First-principles data

With GGA-PBEsol, we obtain for lanthanum vanadium trioxide in Pm3̄m a density of 6.981 g/cm³, a nearest-neighbor distance averaged over all atoms of 2.078 Å, a unit-cell edge length a of 3.839 Å and an average nearest-neighbor distance at the 12-coordinate La site of 2.715 Å. In experiments on it, a = 3.91 Å (perovskite).
Calculations on β-cobalt metal with GGA-PBEsol yield a density of 9.442 g/cm³, a nearest-neighbor distance averaged over all atoms of 2.447 Å, a unit-cell edge length a of 3.461 Å and an average nearest-neighbor distance at the 12-coordinate Co site of 2.447 Å. Experiment gives it a density of 8.8 g/cm³ (fcc, 298 K) and a = 3.554 Å (fcc, powder, in Co-W compact annealed at 800 C, X-ray diffraction).
Calculations on Pb₂TiSnO₆ in Pmm2 with GGA-PBE yield a density of 8.140 g/cm³, a nearest-neighbor distance averaged over all atoms of 2.065 Å, a unit-cell edge length a of 4.034 Å, a lattice parameter b of 8.002 Å, a c lattice constant of 4.278 Å and an average nearest-neighbor distance at the 12-coordinate Pb site of 2.934 Å.
With GGA-PBE, we obtain for PbRuO₃ in Pm3̄m a density of 9.316 g/cm³, a nearest-neighbor distance averaged over all atoms of 2.160 Å, a unit-cell edge length a of 3.990 Å and an average nearest-neighbor distance at the 12-coordinate Pb site of 2.821 Å.
Calculations on Cd₃Y₂Al₃ in P6̄m2 with GGA-PBEsol yield a density of 5.269 g/cm³, a nearest-neighbor distance averaged over all atoms of 2.858 Å, a unit-cell edge length a of 4.973 Å, a c lattice constant of 8.769 Å and an avg. 1NN shell distance (Al site) of 3.139 Å.
With r²SCAN, we obtain for PtIn2 in Fm-3m a density of 10.71 g/cm³, a nearest-neighbor distance averaged over all atoms of 2.776 Å, a unit-cell edge length a of 6.411 Å and an average nearest-neighbor distance at the 4-coordinate In site of 2.776 Å. In the lab, PtIn2 (Fm-3m) shows a density of 10.94 g/cm³ (damiaoite) and a = 6.36 Å (CaF2 type).
With GGA-PBEsol, we obtain for CaMg₂Bi₂ in P3̄m1 a density of 5.711 g/cm³, a nearest-neighbor distance averaged over all atoms of 2.986 Å, a unit-cell edge length a of 4.732 Å, a c lattice constant of 7.598 Å and an average nearest-neighbor distance at the 6-coordinate Ca site of 3.274 Å. Experiment gives it a density of 5.8 g/cm³ (Al2CaSi2 type, direct density measurement) and a = 4.733, c = 7.678 Å (CaAl2Si2 type, trigonal, 300 K, neutron powder diffraction).
Calculations on PbSi in P3m1 with GGA-PBEsol yield a density of 7.860 g/cm³, a nearest-neighbor distance averaged over all atoms of 2.719 Å, a unit-cell edge length a of 3.790 Å, a c lattice constant of 11.98 Å and an avg. 1NN shell distance (Si site) of 2.613 Å.
With GGA-PBEsol, we obtain for ordered In₀.₅Ga₀.₅As in P3m1 a density of 5.457 g/cm³, a nearest-neighbor distance averaged over all atoms of 2.503 Å, a unit-cell edge length a of 4.142 Å, a c lattice constant of 6.849 Å and an average nearest-neighbor distance at the 4-coordinate As site of 2.549 Å.
With GGA-PBEsol, we obtain for CoNiCuGa in F4̄3m a density of 9.247 g/cm³, a nearest-neighbor distance averaged over all atoms of 2.446 Å, a unit-cell edge length a of 5.649 Å and an average nearest-neighbor distance at the 8-coordinate Ga site of 2.446 Å.
Calculations on HfZr2S6 in I4/mmm with GGA-PBE yield a density of 5.023 g/cm³, a nearest-neighbor distance averaged over all atoms of 2.701 Å, a unit-cell edge length a of 4.417 Å, a c lattice constant of 18.75 Å and an average nearest-neighbor distance at the 4-coordinate S site of 2.705 Å.
Calculations on LiAlNb₂O₆ in Pmm2 with r²SCAN yield a density of 4.548 g/cm³, a nearest-neighbor distance averaged over all atoms of 1.848 Å, a unit-cell edge length a of 2.973 Å, a lattice parameter b of 9.645 Å, a c lattice constant of 4.020 Å and an average nearest-neighbor distance at the 4-coordinate Nb site of 1.976 Å.
With r²SCAN, we obtain for cubic perovskite lead metastannate in Pm3̄m a density of 9.171 g/cm³, a nearest-neighbor distance averaged over all atoms of 2.207 Å, a unit-cell edge length a of 4.076 Å and an average nearest-neighbor distance at the 6-coordinate Sn site of 2.038 Å. In experiments on PbSnO3 (phase not stated), the density is 8.1 g/cm³.
Calculations on BaSrHfZrO₆ in P4₂/mmc with GGA-PBEsol yield a density of 6.890 g/cm³, a nearest-neighbor distance averaged over all atoms of 2.241 Å, a unit-cell edge length a of 5.861 Å and a c lattice constant of 8.288 Å.
With GGA-PBE, we obtain for CoPtNi₆ in P4/mmm a density of 10.88 g/cm³, a nearest-neighbor distance averaged over all atoms of 2.493 Å, a unit-cell edge length a of 3.599 Å, a c lattice constant of 7.140 Å and an average nearest-neighbor distance at the 12-coordinate Co site of 2.499 Å.
With DFT-LDA, we obtain for RuCuAl₂ in Cmmm a density of 5.924 g/cm³, a nearest-neighbor distance averaged over all atoms of 2.498 Å, a unit-cell edge length a of 5.027 Å, a lattice parameter b of 8.950 Å, a c lattice constant of 8.171 Å and an average nearest-neighbor distance at the 10-coordinate Ru site of 2.538 Å.